GGA-PBEsol gives La2Mn3ZnSn4 [P-4m2] (constrained to the La2Mn3ZnGe4 lattice) a density of states within about 0.2 eV of the Fermi energy of 0.674 states/eV per atom, an electron spin polarization in an energy window around EF of -30.11 % and a largest on-site spin moment of 2.853 μ_B.

GGA-PBEsol predicts that VWB4 [Pmmm] has an incompressibility of 322 GPa.

GGA-PBEsol predicts that Cs2HgTe2 [C2/m] has an electron effective mass of 0.36 m₀.

HSE12 gives Ba2Pd2Ag [C2/c] (constrained to the Sr2Pd2Ag lattice) a calculated band gap of 0.00 eV.

HSE predicts that UNi2Ge2 [I4/mmm] ((100) biaxial strain, ε∥ = +3%, ε⊥ = 0) has a calculated band gap of 0.00 eV. When unstrained UNi2Ge2 (ThCr2Si2 type, I4/mmm) is measured, the band gap is 0 eV (a metal, no gap).

HSE predicts that Pb8S5SeTe2 [P2/m] (under uniaxial strain of +4.5% in the [001] direction, other dimensions fixed) has a calculated Eg (direct) of 0.754 eV, an elastic strain energy of 13.61 meV per atom and a uniaxial stress (tension positive) of 3.326 GPa.

LDA predicts that In2HgTe2 [P2_1/m] (remark: doubtful: it includes the strain energy of another functional's geometry) has a formation energy per atom of -0.18 eV per atom.

WC gives BaFeTeO6 [P312] a total magnetic moment per atom of 0.22 μB per atom.

LDA predicts that PtTe2 [Pa-3] has a speed of sound (longitudinal, polycrystalline) of 3.847 km s⁻¹, a polycrystalline transverse sound velocity of 1.771 km s⁻¹ and a θD from elastic constants of 206.0 K.

LAK predicts that AlO [Imm2] has a mean atomic volume of 14.7 Å^3/atom.

HSE06+D3 gives As2Se3 [C2/m] (at 3 GPa) a lattice parameter along the a axis of 13.03 Å, a length of lattice vector b of 3.674 Å, a unit cell dimension c of 9.159 Å, a calculated density of 5.886 g/cm³, a mean nearest-neighbour distance of 2.469 Å and a shortest Se nearest-neighbour distance of 2.412 Å. Measurements on As2Se3 (C2/m) find a = 13.37, b = 3.73, c = 9.31 Å (powder, diffraction, on the paper's own axes). Measurements on As2Se3 (amorphous, glass) at ambient pressure find a density of 4.69 g/cm³.

r²SCAN predicts that Gd2O3 [P-4m2] has a total magnetic moment per atom of 2.80 μB per atom.